DFT results

Within PET-OMat-S+D3(BJ) (machine-learned potential), BaNa4As2 [R-3m] is found to have an elastic stiffness c44 of 16.36 GPa, a νH of 0.228, a longitudinal wave speed cL in a polycrystal of 3.993 km/s, a transverse elastic wave velocity in the polycrystal of 2.371 km/s and an elastic Debye temperature θD of 263.6 K.

LiZrIn6 [P4/mmm] was studied in PET-MAD-S 1.6 (machine-learned potential), where its elastic stiffness c44 equals 28.33 GPa, its νH equals 0.302, its longitudinal wave speed cL in a polycrystal equals 3.570 km/s, its transverse elastic wave velocity in the polycrystal equals 1.900 km/s and its elastic Debye temperature θD equals 224.7 K.

Within SevenNet-0 (machine-learned potential), V2LuYO8 [I-4] is found to have an elastic stiffness c44 of 48.93 GPa, a νH of 0.336, a longitudinal wave speed cL in a polycrystal of 6.095 km/s, a transverse elastic wave velocity in the polycrystal of 3.030 km/s and an elastic Debye temperature θD of 443.3 K.

Within PET-OMAD-S (machine-learned potential), Zn4Cu2Mg [I4/mmm] is found to have an elastic stiffness c44 of 19.32 GPa, a νH of 0.358, a longitudinal wave speed cL in a polycrystal of 4.394 km/s, a transverse elastic wave velocity in the polycrystal of 2.068 km/s and an elastic Debye temperature θD of 287.3 K.

MoZr2HfN4 [I4/mmm] was studied in PET-OMat-S (machine-learned potential), where its elastic stiffness c44 equals 60.16 GPa, its νH equals 0.329, its longitudinal wave speed cL in a polycrystal equals 6.457 km/s, its transverse elastic wave velocity in the polycrystal equals 3.259 km/s and its elastic Debye temperature θD equals 481.7 K.

ScAu2Sn [I4/mmm] was studied in PET-OMAD-S (machine-learned potential) (remark: doubtful), where its elastic stiffness c44 equals 39.76 GPa, its νH equals 0.440, its longitudinal wave speed cL in a polycrystal equals 3.186 km/s, its transverse elastic wave velocity in the polycrystal equals 1.046 km/s and its elastic Debye temperature θD equals 132.5 K.

Within SOGGA, IrBaAsO6 [P312] is found to have an elastic stiffness c44 of 35.59 GPa, a largest on-site spin moment of 1.066 μB, a νH of 0.327, a longitudinal wave speed cL in a polycrystal of 5.038 km/s, a transverse elastic wave velocity in the polycrystal of 2.555 km/s and an elastic Debye temperature θD of 351.1 K.

Al2AgAsSe2 [I-4m2] was studied in PET-OMat-S (machine-learned potential), where its elastic stiffness c44 equals 27.95 GPa, its νH equals 0.314, its longitudinal wave speed cL in a polycrystal equals 4.430 km/s, its transverse elastic wave velocity in the polycrystal equals 2.308 km/s and its elastic Debye temperature θD equals 263.7 K.

PdPtAg2 [P4/mmm] was studied in MACE-MPA-0 (machine-learned potential), where its elastic stiffness c44 equals 55.45 GPa, its νH equals 0.348, its longitudinal wave speed cL in a polycrystal equals 3.696 km/s, its transverse elastic wave velocity in the polycrystal equals 1.785 km/s and its elastic Debye temperature θD equals 234.0 K.

Within MACE-MPA-0 (machine-learned potential), GaY2Lu3N6 [P-6m2] is found to have an elastic stiffness c44 of 84.40 GPa and a νH of 0.330.

ZnCdO2 [P-4m2] was studied in PET-OMAD-S (machine-learned potential), where its elastic stiffness c44 equals 37.00 GPa, its νH equals 0.399, its longitudinal wave speed cL in a polycrystal equals 4.983 km/s, its transverse elastic wave velocity in the polycrystal equals 2.042 km/s and its elastic Debye temperature θD equals 286.8 K.

Within PET-OMat-S+D3(BJ) (machine-learned potential), BaCsSb [P4/nmm] is found to have an elastic stiffness c44 of 4.03 GPa, a νH of 0.332, a longitudinal wave speed cL in a polycrystal of 2.377 km/s, a transverse elastic wave velocity in the polycrystal of 1.193 km/s and an elastic Debye temperature θD of 106.2 K.

Within PET-MAD-S 1.6 (machine-learned potential), Hg6SSe4Te [P3m1] is found to have an elastic stiffness c44 of 10.98 GPa, a νH of 0.367, a longitudinal wave speed cL in a polycrystal of 2.866 km/s, a transverse elastic wave velocity in the polycrystal of 1.313 km/s and an elastic Debye temperature θD of 141.6 K.

Within DFT-LDA, RhRuZrSc [F-43m] is found to have an elastic stiffness c44 of 65.56 GPa, a νH of 0.332, a longitudinal wave speed cL in a polycrystal of 5.670 km/s, a transverse elastic wave velocity in the polycrystal of 2.843 km/s and an elastic Debye temperature θD of 375.9 K.

ZnCd3S2Te2 [P3m1] was studied in DFT (PBEsol), where its elastic stiffness c44 equals 13.02 GPa, its νH equals 0.356, its longitudinal wave speed cL in a polycrystal equals 3.680 km/s, its transverse elastic wave velocity in the polycrystal equals 1.742 km/s and its elastic Debye temperature θD equals 192.8 K.

Within PET-MAD-S 1.6 (machine-learned potential), SnGe3Te8 [P-4] (remark: doubtful: it relaxed to a cell whose proportions differ from the given one's by over 8%) is found to have an elastic stiffness c44 of 17.75 GPa, a νH of 0.229, a longitudinal wave speed cL in a polycrystal of 2.349 km/s, a transverse elastic wave velocity in the polycrystal of 1.393 km/s and an elastic Debye temperature θD of 138.9 K.

Mg5SrP4 [P-3m1] was studied in SevenNet-0+D3(BJ) (machine-learned potential), where its elastic stiffness c44 equals 33.10 GPa, its νH equals 0.297, its longitudinal wave speed cL in a polycrystal equals 6.207 km/s, its transverse elastic wave velocity in the polycrystal equals 3.338 km/s and its elastic Debye temperature θD equals 404.9 K.

Nb3CoAl3Si2 [P-62m] was studied in MACE-MPA-0 (machine-learned potential), where its elastic stiffness c44 equals 112.4 GPa, its νH equals 0.330, its longitudinal wave speed cL in a polycrystal equals 6.964 km/s, its transverse elastic wave velocity in the polycrystal equals 3.508 km/s and its elastic Debye temperature θD equals 476.5 K.

Mg2GeO4 [P-3m1] was studied in rigid-ion Morse (force field), where its elastic stiffness c44 equals 53.79 GPa, its νH equals 0.307, its longitudinal wave speed cL in a polycrystal equals 6.684 km/s, its transverse elastic wave velocity in the polycrystal equals 3.529 km/s and its elastic Debye temperature θD equals 521.8 K. In the lab, Mg2GeO4 (Pnma) shows a longitudinal speed of sound of 7.4 km/s (polycrystal, 98.3% dense, 293 K, ultrasonic). In the lab, Mg2GeO4 (olivine structure, Pnma) shows a transverse speed of sound of 4.4 km/s (polycrystal, bulk density 4.028 g/cm3).

Ir5Cu [P4/mmm] was studied in SevenNet-l3i5 (machine-learned potential), where its elastic stiffness c44 equals 139.0 GPa, its νH equals 0.349, its longitudinal wave speed cL in a polycrystal equals 4.670 km/s, its transverse elastic wave velocity in the polycrystal equals 2.247 km/s and its elastic Debye temperature θD equals 311.6 K.

NbScSr2O6 [Fm-3m] was studied in vdW-DF2, where its elastic stiffness c44 equals 80.44 GPa, its νH equals 0.246, its longitudinal wave speed cL in a polycrystal equals 7.357 km/s, its transverse elastic wave velocity in the polycrystal equals 4.270 km/s and its elastic Debye temperature θD equals 584.3 K.

Within SevenNet-l3i5 (machine-learned potential), CuGeAsSe [R3m] is found to have an elastic stiffness c44 of 16.68 GPa, a νH of 0.351, a longitudinal wave speed cL in a polycrystal of 3.862 km/s, a transverse elastic wave velocity in the polycrystal of 1.851 km/s and an elastic Debye temperature θD of 218.7 K.

VCo2Si2 [I4/mmm] was studied in PET-OMat-S (machine-learned potential), where its elastic stiffness c44 equals 47.64 GPa, its νH equals 0.353, its longitudinal wave speed cL in a polycrystal equals 6.713 km/s, its transverse elastic wave velocity in the polycrystal equals 3.200 km/s and its elastic Debye temperature θD equals 461.7 K.

Within PET-MAD-S 1.6 (machine-learned potential), LaTiAu2Ga [I-4m2] is found to have an elastic stiffness c44 of 32.32 GPa, a νH of 0.375, a longitudinal wave speed cL in a polycrystal of 3.782 km/s, a transverse elastic wave velocity in the polycrystal of 1.692 km/s and an elastic Debye temperature θD of 205.4 K.